First-principles data

With DFT (r2SCAN), we obtain for BaCaAs2 (P-6m2) (-2% uniaxial strain along [1-100]) (remark: without LO-TO splitting) a highest Γ-point phonon frequency of 229 cm-1. Calculations on TaBSe (R-3m) with r2SCAN+D3(BJ) (remark: without LO-TO splitting) yield a highest Γ-point phonon frequency of 663 cm-1. Calculations on AlGa2PAs2 (I-4m2, No. 119) with DFT (PBEsol) yield a B0 of 75 GPa. With MS1, we obtain for SrPdTe (F-43m, No. 216) a calculated direct band gap of 0.210 eV. With DFT (LDA), we obtain for Mg2La2Pd (I4/mmm, No. 139) (+3% equibiaxial strain in (001)) (remark: doubtful) a mean density of states in a window of roughly ±0.2 eV centred on EF of 0.895 states/eV per atom. Calculations on Na3ClBr2 (P-3m1, No. 164) with DFT (LDA) yield an effective mass of electrons of 0.32 mₑ. Calculations on BaCaAg2As2 (P-3m1, No. 164) (-1% equibiaxial strain in (11-20)) with DFT (r2SCAN) yield an energy difference ΔE with respect to the unstrained lattice of 1.668 meV atom⁻¹ and a ⟨σ∥⟩ (tension positive) of -1.102 GPa. Calculations on Ru5Ni (P-6m2, No. 187) (at 20 GPa) with DFT (r2SCAN) yield a lowest optical phonon frequency at Γ (imaginary shown as negative) of 89.36 cm-1. With LDA+SOC, we obtain for Sr2PdGe (Amm2, No. 38) (at the lattice parameters of Ba2PdGe) a mean density of states in a window of roughly ±0.2 eV centred on EF of 0.610 states/eV per atom and a mean Fermi velocity ⟨vF⟩ of 3.625 10⁵ m/s. With DFT (PBEsol), we obtain for CdZn4O5 (R3m, No. 160) (+2% equibiaxial strain in (0001)) a calculated bandgap energy of 0.18 eV. Calculations on SrSc2O4 (Fd-3m, No. 227) with MS1 yield a heat of formation of -3.48 eV/atom. Calculations on L12-ordered Fe3Pt with MACE-MPA-0 (machine-learned potential) yield a heat of formation of -0.07 eV/atom. With hybrid DFT (HSE06), we obtain for Sc2Co5NiB4 (Cmmm, No. 65) a heat of formation of -0.33 eV/atom. With DFT (PBEsol), we obtain for beta-Ti3Au a heat of formation of -0.42 eV/atom. Calculations on W2Nb (Cmcm, No. 63) (-1.2% equibiaxial strain in (100)) with DFT (r2SCAN) yield a calculated bandgap energy of 0.00 eV. With DFT (PBEsol), we obtain for Sc2C (P-3m1, No. 164) (+0.5% equibiaxial strain in (0001)) an atomic volume of 17.7 Å3/atom. With SCAN+rVV10, we obtain for YNi4In (F-43m, No. 216) a mean density of states in a window of roughly ±0.2 eV centred on EF of 0.671 states/eV per atom. With GFN1-xTB (tight binding), we obtain for Nb2S (P4/nmm, No. 129) (+1% strain applied along the [110] axis) (remark: doubtful: it relaxed to a cell whose proportions differ from the given one's by over 8%) an atomic volume of 17.0 Å3/atom. Calculations on CdBe3S3Se (Pmm2) with hybrid DFT (HSE06) yield a calculated direct band gap of 3.618 eV. With DFT (r2SCAN), we obtain for Mg3CdZn4S8 (P3m1, No. 156) a heat of formation of -1.21 eV/atom. Calculations on Sc6Sn2O (Fm-3m, No. 225) with HSE12 yield a mean density of states in a window of roughly ±0.2 eV centred on EF of 0.866 states/eV per atom. With hybrid DFT (HSE06), we obtain for Cd3PBrI2 (Pm, No. 6) (+1.5% strain applied along the [010] axis) a calculated direct band gap of 2.138 eV. Calculations on Pt3PdSi2 (C222, No. 21) with DFT (LDA) yield a calculated bandgap energy of 0.00 eV. With r2SCAN+D4, we obtain for K2InCl5 (C2, No. 5) an atomic volume of 34.0 Å3/atom. With hybrid DFT (HSE06), we obtain for K2S (P4_2/mnm, No. 136) an atomic volume of 41.0 Å3/atom. When K2S (Fm-3m) is measured, the volume is 33.65 Å³/atom (diffraction). Calculations on SrTiF6 (R-3m, No. 166) (-0.75% equibiaxial strain in (0001)) with SOGGA yield an energy difference ΔE with respect to the unstrained lattice of 0.995 meV atom⁻¹ and a ⟨σ∥⟩ (tension positive) of -1.080 GPa. With HSEsol, we obtain for Cd2Hg4SeS5 (Cm) a calculated bandgap energy of 0.79 eV. Calculations on BaLaAgO4 (I4mm, No. 107) with OFR2 yield an atomic volume of 15.2 Å3/atom. With r2SCAN+D3(BJ)-ATM, we obtain for ScAgF4 (P4/mmm) a maximum zone-centre vibrational frequency of the computational cell of 493.5 cm-1. With SCAN+rVV10, we obtain for Ga3SbN3As (P3m1, No. 156) a heat of formation of -0.35 eV/atom. With DFT (r2SCAN), we obtain for Mg3CdZn2S6 (P3m1, No. 156) a reciprocal of the direction-averaged inverse hole effective mass of 0.668 mₑ. Calculations on CuGaSn2O6 (R3, No. 146) (at the lattice parameters of CuAlSn2O6) with BEEF-vdW yield a calculated bandgap energy of 0.00 eV.